First-principles data

YScTa2O8 in #3, ε_[010] = -1%, uniaxial by MACE-MPA-0 (machine-learned potential) -> mean atomic volume 12.5 Å3/atom
Ru3PtPdNi in #25, biaxially strained by +2% in the (001) plane by CHGNet 0.3.0 (machine-learned potential) -> strain energy per atom 10.01 meV atom⁻¹, average in-plane stress (tensile positive) 5.590 GPa
Ti2N2O in #139 by GGA-PBE -> lowest Γ-point phonon frequency excluding acoustic modes (imaginary reported as negative) 204.7 cm-1
antiperovskite Sr3PbO in #221 by revPBE -> mean atomic volume 29.0 Å3/atom [expt.: volume = 27.32 Å³/atom (diffraction)]